Computed values

| Compound | Space group | Functional | Volume [Å³ per atom] | experimental value |
|---|---|---|---|---|
| Zr4Ti2Ga3C3 | C2/c | r2SCAN meta-GGA | 15.7 | - |
| tetragonal Y2Pd5Zn2In | P4/mbm, #127 | r2SCAN meta-GGA | 17.7 | - |
| C5H13NO | P21/c | r2SCAN+rVV10 | 7.4 | volume = 8.20 Å³/atom (205 K, diffraction) |
| orthorhombic Ni5B16 | Pmma, #51 | r2SCAN meta-GGA | 7.3 | - |
| monoclinic Ba3YTe4 | P2/c, #13 | r2SCAN+rVV10 | 38.7 | - |
| KFePuS3 | P21/m | r2SCAN+rVV10 | 25.4 | - |
| cubic InAlSn | F-43m, #216 | r2SCAN meta-GGA | 25.9 | - |
| orthorhombic FeAs4 | C222_1, #20 | r2SCAN meta-GGA | 17.5 | - |
| monoclinic Pu2HBr3 | C2/m, #12 | r2SCAN+U | 28.2 | - |
| tetragonal Ni5Pd4 | I4/mmm, #139 | r2SCAN meta-GGA | 12.7 | - |
| monoclinic Ba3In2(AsO4)4 | P2_1/c, #14 | r2SCAN meta-GGA | 15.0 | - |
| cubic V6InSi | Pm-3, #200 | r2SCAN meta-GGA | 14.1 | - |
| monoclinic Rb5KCl6 | C2/m, #12 | r2SCAN+rVV10 | 34.3 | - |
| hexagonal Sr2PdGa3 | P-6m2, #187 | r2SCAN meta-GGA | 25.2 | - |
| CaRhSi2 | Pnma | r2SCAN meta-GGA | 17.9 | - |
| K2TiSe3 | C2/c | r2SCAN+rVV10 | 29.3 | - |
| orthorhombic NiPt2 | Pnma, #62 | r2SCAN meta-GGA | 14.2 | - |
| BaNi2Sb2 | I4/mmm | r2SCAN meta-GGA | 23.0 | - |
| tetragonal Ca2NiCu3Sb4 | P-4m2, #115 | r2SCAN meta-GGA | 21.1 | - |
| Mo4GaAlC2 | P-6m2 | r2SCAN meta-GGA | 13.2 | - |
| orthorhombic Cs2PdPo2 | Immm, #71 | r2SCAN+rVV10 | 40.2 | - |
| V4Mo3Mn | P4/mmm | r2SCAN meta-GGA | 14.1 | - |
| monoclinic Nb5V | C2/m, #12 | r2SCAN meta-GGA | 17.5 | - |
| tetragonal HfNi4 | P4/mmm, #123 | r2SCAN meta-GGA | 12.2 | - |